Simulation summary

* orthorhombic Al2NbTi (space group Pmmm), pressure: 3 GPa: SevenNet-l3i5 (machine-learned potential) mean atomic volume 16 Å^3/atom
* BaCuBi (space group P63/mmc), at 1 GPa: PBEsol mean atomic volume 29 Å^3/atom [experiment: BaCuBi (P63/mmc) at ambient pressure: volume 30.43 Å³/atom (diffraction)]
* gray tin (elemental tin): PBEsol mean atomic volume 35 Å^3/atom [experiment: volume 34.19 Å³/atom (diffraction)]
* tetragonal ordered Hf0.25Zr0.5Ti0.25O2 (space group P-4m2): r2SCAN mean atomic volume 11 Å^3/atom